compound & symmetry & case & method & remark & result & expt. \\
\hline
In4Se3S & C2/m & sheet, 2 layers & r²SCAN & - & conduction band minimum below the vacuum level 4.4 eV & - \\
tetragonal Na$_2$Zn$_2$AsSb & P4mm, No. 99 & - & SevenNet-0 (machine-learned potential) & - & formation energy per atom -0.4 eV atom⁻¹ & - \\
orthorhombic VMnAlB$_2$ (vanadium manganese aluminum boride) & Amm2, No. 38 & - & GGA-PBE & doubtful: it includes the strain energy of another functional's geometry & formation energy per atom -0.5 eV atom⁻¹ & - \\
monoclinic HfTiO$_4$ (hafnium titanium oxide) & P2/c, No. 13 & (001) surface plane, 10.1-Å-thick slab & GGA-PBEsol & - & conduction band minimum below the vacuum level 3.8 eV & - \\
fluorite-type SrF$_2$(110) & - & 12.0-Å-thick slab & MS2 & - & ionization potential 6.6 eV & SrF2 (Fm-3m): ionisation energy = 10.96 eV (printed as work function, counted from valence band top) \\
epsilon-Ti$_2$N(100) & - & 9.9-Å-thick slab & GGA-PBE & - & surface energy per unit area 2.8 J m⁻² & - \\
tetragonal NaZnAs (sodium zinc arsenide) & P4/nmm, No. 129 & substitutional tellurium impurity at the arsenic site, biaxial ε$_∥$ = +2.25% on (001), 12.5% Te & WC & - & calculated largest gap near E$_F$ 0.394 eV; calculated energy separation between the highest filled and lowest empty states 0.000 eV & - \\
trigonal TiMoN$_2$ (titanium molybdenum nitride) & P$\bar{3}$m1, No. 164 & (10$\bar{1}$0) surface plane, 9.9-Å-thick slab & LDA & - & calculated E$_{gap}$ 0.0 eV & - \\
TiN (titanium nitride) & - & - & GGA-PBE & - & average DOS within approximately ±0.4 eV of the Fermi level 0.411 states/eV per atom & - \\
BaSrTiMnO6 & Pmmm & - & rSCAN & doubtful: it includes the strain energy of another functional's geometry & formation energy per atom -3.0 eV atom⁻¹ & - \\
BeFeCo2 & Fm-3m & - & GGA-PBEsol & - & calculated E$_{gap}$ 0.0 eV & - \\
C14 Laves phase TiFe$_2$ & - & substitutional molybdenum impurity at the iron site (site 2 of 2), 12.5% Mo-doped & GGA-PBE & doubtful: the average over energy may be far from the value at the Fermi level itself, and can even change the other way & average DOS within approximately ±0.4 eV of the Fermi level 1.149 states/eV per atom & - \\
trigonal MgCd$_2$ZnO$_4$ (magnesium cadmium zinc oxide) & P3m1, No. 156 & substitutional lithium impurity at the magnesium site, 1 out of 4 & PBEsol+D3 & - & calculated largest gap near E$_F$ 0.586 eV; calculated energy separation between the highest filled and lowest empty states 0.000 eV & - \\
HgSiN2 & P3m1 & - & r²SCAN & doubtful: it includes the strain energy of another functional's geometry & formation energy per atom 0.2 eV atom⁻¹ & - \\
fluorite-type CoSi$_2$ & Fm$\bar{3}$m, No. 225 & substitutional platinum impurity at the cobalt site, 1 out of 8 & vdW-DF-cx & doubtful: it includes the strain energy of another functional's geometry & energy of substitution 0.3 eV & - \\
LiH & R-3m & neutral H vacancy, under -2.4% of biaxial strain in the (111) plane, 54-atom cell & r2SCAN+rVV10 & - & total spin moment m$_s$ of the cell 1 μ_B; largest local magnetic moment (spin contribution) 0.033 μ_B & - \\
L12 TaCo$_3$(111) & - & 4.1-Å-thick slab & GGA-PBEsol & - & average nearest-neighbor distance ⟨d$_{NN}$⟩ 2.430 Å; z$_{max}$ − z$_{min}$ of the slab's atomic positions 1.961 Å; minimum atomic pair distance r$_{min}$ 2.430 Å & - \\
orthorhombic Pb2Cd2CuAu(110) surface & #22 & 9.5 Å film & GGA-PBE & - & electron work function 3.9 eV & - \\
orthorhombic Gd-Co-Ni compound GdCo$_3$Ni$_2$ & Cmmm, No. 65 & - & PBEsol+U & not the ground state & net magnetization 2.0 μB per atom & - \\
hexagonal GeSi$_3$ & P$\bar{6}$m2, No. 187 & substitutional phosphorus impurity at the silicon site (site 1 of 3), 1 out of 24 & LDA & doubtful: it includes the strain energy of another functional's geometry & energy of substitution 0.1 eV & - \\
monoclinic SnGeCSi$_9$ & Cm, No. 8 & substitutional cobalt impurity at the silicon site (site 6 of 9), 11.1% Co-doped & GGA-PBE & - & average DOS within approximately ±0.4 eV of the Fermi level 0.331 states/eV per atom & - \\
monoclinic BiSb$_3$Te$_6$ & Cm, No. 8 & neutral vacant tellurium site (site 6 of 6), supercell size: 30 atoms & PBE+D3(BJ) & - & average outward breathing displacement of the defect's nearest neighbours -0.167 Å; greatest distance moved by any host atom 0.403 Å & - \\
In3PAsSb & Cm & - & GGA-PBE & - & B$_0$ 47 GPa & - \\
trigonal SnSi$_5$C$_6$ & P3m1, No. 156 & neutral vacant carbon site (site 2 of 6), 48-atom supercell, referenced to the pure elements & GGA-PBEsol & - & defect formation energy 3.7 eV & - \\
elpasolite Cs$_2$AgSbCl$_6$ & - & - & PET-OMAD-S (machine-learned potential) & - & average volume per atom 30 Å3/atom & volume = 30.32 Å³/atom (213 K, diffraction) \\
Rb2BrI & P4/mmm & (110) surface, 7.1 Å film & GGA-PBEsol & - & average nearest-neighbor distance ⟨d$_{NN}$⟩ 3.440 Å; z$_{max}$ − z$_{min}$ of the slab's atomic positions 3.810 Å; minimum atomic pair distance r$_{min}$ 3.332 Å & - \\
monoclinic WMoO$_6$ (tungsten molybdenum oxide) & Pm, No. 6 & freestanding sheet, 2 layers thick & rVV10 & - & cleavage energy 0.5 J m⁻² & - \\
orthorhombic HfVO$_4$ (hafnium vanadium oxide) & Cmmm, No. 65 & (100) surface plane, 6.5-Å-thick slab & GGA-PBEsol & - & conduction band minimum below the vacuum level 5.8 eV & - \\
trigonal FeAlGaF$_9$ (iron aluminum gallium fluoride) & P3m1, No. 156 & - & HSE03 & - & largest local magnetic moment (spin contribution) 4.392 μ_B & - \\
monoclinic As$_2$Se$_3$ & C2/m, No. 12 & freestanding sheet, 1 ML & PBE+D3(BJ) & - & average nearest-neighbor distance ⟨d$_{NN}$⟩ 2.524 Å; vertical distance between the top and bottom atoms 5.775 Å; a 3.735 Å; b-axis lattice constant 9.352 Å & - \\
orthorhombic Ni-Ag-Al compound Ni$_3$Ag$_3$Al$_2$ & Pmm2, No. 25 & - & GGA-PBEsol & doubtful: it includes the strain energy of another functional's geometry & formation energy per atom -0.1 eV atom⁻¹ & - \\
LiNaAg2O2 & C2/c & - & GGA-PBE & - & average distance d$_{avg}$ from Ag to the 2 nearest atoms 2.095 Å; average distance d$_{avg}$ from Na to the 2 nearest atoms 2.313 Å & - \\